Calculated properties

W2Mo3 (Fmmm)
functional: PET-OMAD-S (machine-learned potential)
volume: 15.5 Å³/atom

Mo1 Re1 S4 (P6̄m2, #187)
functional: rev-vdW-DF2
volume: 17.7 Å³/atom

α-alane (AlH₃)
functional: PBEsol
volume: 8.0 Å³/atom
measured: AlH3 (Pnnm): volume 9.52 Å³/atom (293 K, diffraction)

In2AlSb3 (P3m1)
functional: LAK
volume: 35.1 Å³/atom

Cs1 Mo2 O8 V1 (P3̄m1, #164), at p = 4 GPa
functional: PW91
volume: 17.2 Å³/atom
measured: Cs1 Mo2 O8 V1 (P-3m1) at ambient pressure: volume 18.45 Å³/atom (diffraction)

ordered Zr₀.₇₅Hf₀.₂₅O₂ (Pmmm, #47)
functional: SevenNet-l3i5 (machine-learned potential)
volume: 11.3 Å³/atom

C1 N2 Nb1 Ta2 (Imm2, #44), under biaxial strain of -1% in the (001) plane
functional: PBE
volume: 11.6 Å³/atom

OsGe (P213), +1.6% biaxial strain in the (111) plane
functional: PET-OMAD-S+D3(BJ) (machine-learned potential)
volume: 14.4 Å³/atom

Sn2Ge2SeTe3 (Cm), +1.6% uniaxial strain along [001]
functional: PET-OMat-S (machine-learned potential)
volume: 29.8 Å³/atom

zincblende Si₀.₅Ge₀.₅
functional: PBEsol
volume: 21.2 Å³/atom

Mo1 O6 S1 (P42₁2, #90)
functional: PBEsol
volume: 13.6 Å³/atom
measured: Mo1 O6 S1 (C2/c): volume 14.02 Å³/atom (diffraction)

Ag1 Cu3 Ni2 Sn2 (Amm2, #38), at p = 16 GPa
functional: LDA
volume: 12.6 Å³/atom

Al1 In5 P1 Sb5 (Cm, #8), uniaxial strain ∥ [100]: +1%
functional: LDA
volume: 31.3 Å³/atom

F6 K2 Mn1 Na1 (I4/mmm, #139), under biaxial strain of +1.2% in the (001) plane
functional: PBE
volume: 15.5 Å³/atom

ordered In₀.₅Ga₀.₅As₀.₅Sb₀.₅ (P3m1, #156), under biaxial strain of -1% in the (0001) plane
functional: PET-MAD-S 1.6 (machine-learned potential)
volume: 28.4 Å³/atom

Cs2MnSnTe4 (Fddd)
functional: PBE
volume: 44.2 Å³/atom
measured: volume 41.67 Å³/atom (diffraction)